| compound | space group | case | method | result | experimental value |
|---|---|---|---|---|---|
| xenotime YPO4 | I41/amd | - | DFT (PBEsol) | lowest zone-center optical phonon frequency (negative if imaginary) 111.4 cm^-1; mean κ_lat (T = 300 K) 15.72 W/mK; phonon thermal conductivity perpendicular to the c-axis at 300 K 13.48 W/mK; c-axis lattice thermal conductivity at 300 K 20.19 W/mK; direction-averaged lattice contribution to the thermal conductivity at 300 K with every element isotopically pure 15.74 W/mK | thermal conductivity = 12.02 W/(m K) (polycrystal, 98% dense, 293 K, from thermal diffusivity and specific heat) |
| ZrCoNiZn | F-43m | +1% uniaxial strain along [111], other dimensions held | DFT (r2SCAN) | lowest zone-center optical phonon frequency (negative if imaginary) 155.6 cm^-1 | - |